First-principles data

Task: estimate the vdW-DF-C09 result for the (10-10) surface of L11 NiCu [R-3m] (5.0 Å film).
Answer: work function 4.80 eV

Q: What does DFT (PBE) give for rhombohedral ordered Mg0.5Zn0.5GeO3 [R3, No. 146]?
A: The elastic constant C44 is 47.47 GPa, the Poisson's ratio (Hill average) is 0.300, the longitudinal speed of sound in a polycrystal is 6.895 km/s, the transverse speed of sound in a polycrystal is 3.683 km/s and the elastic Debye temperature is 564.5 K.

Task: estimate the DFT-LDA result for the (11-20) facet of rhombohedral ordered Ga0.5Al0.5N [R3m, No. 160] (9.5 Å film) (remark: doubtful: it includes the strain energy of another functional's geometry).
Answer: surface energy 2.41 J/m²

Q: What does MACE-MPA-0 (machine-learned potential) give for In2PSb [R-3m]?
A: The volume is 24.9 Å³ per atom.

Task: estimate the MACE-MPA-0 (machine-learned potential) result for triclinic CN2NbTa5 [P1, No. 1].
Answer: energy of formation -0.78 eV per atom

Q: What does PET-OMat-S (machine-learned potential) give for the (0001) facet of C40 tantalum digermanide (11.2 Å film)?
A: The surface energy is 1.48 J/m².

Task: estimate the DFT (PBE) result for the (11-20) facet of 2H-copper(I) aluminate (7.2 Å film).
Answer: electron affinity 3.24 eV

Task: estimate the DFT (PBEsol) result for EuGe2-type calcium disilicide.
Answer: density of states within about 0.4 eV of the Fermi level 0.195 states/eV per atom

Q: What does WC give for a 2D sheet of ordered NbS0.5Te1.25Se0.25 (remark: doubtful: it includes the strain energy of another functional's geometry)?
A: The energy of mixing from Nb2SSe3 and Nb2STe3 as such sheets is -6.180 meV/atom.

Q: What does DFT (PBEsol) give for O-site Cl (site 3 of 8) in monoclinic ordered Sn0.5Si0.5O2 [P21, No. 4] (1 in 16)?
A: The lattice constant a is 7.594 Å, the lattice constant b is 7.679 Å, the lattice constant c is 7.597 Å, the mean distance from the doped site to its 2 nearest neighbours is 2.230 Å and the change in volume per atom is 4.976 %.

Q: What does PET-MAD-S 1.6 (machine-learned potential) give for monoclinic As3GaIn5Sb3 [Pm, No. 6]?
A: The volume is 30.6 Å³ per atom.

Task: estimate the DFT-LDA result for the (11-20) surface of InGaMgO4 [R3m] (8.3 Å film).
Answer: surface energy 1.42 J/m²

Task: estimate the DFT-LDA result for orthorhombic Mn2S3Sc [Immm, No. 71].
Answer: net moment 1.45 μB per atom

Task: estimate the DFT (PBE) result for the (10-10) facet of trigonal platinum diantimonide [P-3m1, No. 164] (10.4 Å film).
Answer: density of states within about 0.2 eV of the Fermi level 0.453 states/eV per atom

Q: What does PET-OMAD-S (machine-learned potential) give for trigonal C6Si5Ta [P3m1, No. 156]?
A: The bulk modulus is 209 GPa.

Task: estimate the DFT (PBEsol) result for the (001) facet of monoclinic As2Cr2I2V [C2/m, No. 12] (18.4 Å film).
Answer: computed band gap 0.00 eV

Task: estimate the DFT (PBE) result for the (110) facet of tetragonal Al2NiRu [P4/mmm, No. 123] (10.5 Å film).
Answer: work function 4.78 eV

Task: estimate the DFT (PBEsol) result for neutral antisite Ti on the Hf sublattice in cubic ordered Hf0.75Ti0.25N [Pm-3m, No. 221] (32-atom cell).
Answer: mean outward shift of the defect site's first shell of neighbours -0.019 Å and largest shift of a host atom 0.046 Å

Task: estimate the DFT-LDA result for a neutral missing Ga atom in tetragonal GaSnTe2 [P4/mmm, No. 123] (32-atom cell).
Answer: density of states within about 0.4 eV of the Fermi level 0.472 states/eV per atom

Task: estimate the DFT (PBEsol) result for monoclinic ordered HfMo0.5W0.5O5 [Cm, No. 8].
Answer: energy of formation -2.58 eV per atom

Task: estimate the rVV10 result for a 2D sheet of 3R-tungsten disulphide (5 layers) (remark: doubtful).
Answer: ionization potential 4.93 eV
Experiment gives WS2 (R3m) an ionisation energy of 5.74 eV (film, 1 layer).

Q: What does DFT (PBE) give for rhombohedral AlSb2Sc [R3m, No. 160]?
A: The lattice constant a is 4.465 Å and the lattice constant c is 23.05 Å.

Task: estimate the rev-vdW-DF2 result for the neutral Ge self-interstitial in trigonal Ge3SiSn2 [P3m1, No. 156] (24-atom cell, from the pure elements) (remark: doubtful: it includes the strain energy of another functional's geometry).
Answer: defect formation energy 2.75 eV

Task: estimate the DFT (PBEsol) result for Mo-site W in a sheet of molybdenum(IV) sulfide (1 in 12).
Answer: substitution energy 0.18 eV